DFT results

formula; symmetry; case; theory; remark; E_vac − EF [eV]; observed
tetragonal Ti2AgCu(110) surface; P4mm, No. 99; 6.7 Å film; PBEsol; -; 4.3; -
orthorhombic VPtNi(010) surface; Imm2, No. 44; 3.7 Å film; PBE; -; 4.6; -
orthorhombic LaAu(010) surface; Cmcm, No. 63; 22.7 Å film; LDA; -; 3.0; -
SnGeBiSb3Se8; -; atomically thin sheet; LDA; doubtful; 5.5; -
orthorhombic platinum digermanide (PtGe2); Pnnm, No. 58; (010) face, 12.4 Å film; PBEsol; -; 4.6; -
monoclinic CoNiSe4(110) surface; P2/m, No. 10; 8.7 Å film; PBEsol; -; 4.9; -
wilkmanite (trinickel tetraselenide); C2/m, No. 12; (001) face, 15.8 Å film; PBE; -; 5.1; -
rhombohedral AlCu(10-10) surface; R-3m, No. 166; 4.8 Å film; PBE+rVV10L; -; 4.5; -
B20 MnSi; P213; (001) surface, 9.0 Å film; PBE; -; 4.3; -
tetragonal RhCoAl2(110) surface; P4/mmm, No. 123; 6.2 Å film; PBE; -; 4.8; -
rhombohedral carbon (C); R-3m, No. 166; atomically thin sheet, 3 layers; rev-vdW-DF2; doubtful; 4.5; C (single-layer graphene, P63/mmc): work function 4.57 eV (monolayer)
α-gadolinium(0001) surface; -; 8.7 Å film; revPBE; -; 3.2; work function 3.3 eV ((0001) face, 295 K, angle-resolved photoemission with synchrotron radiation)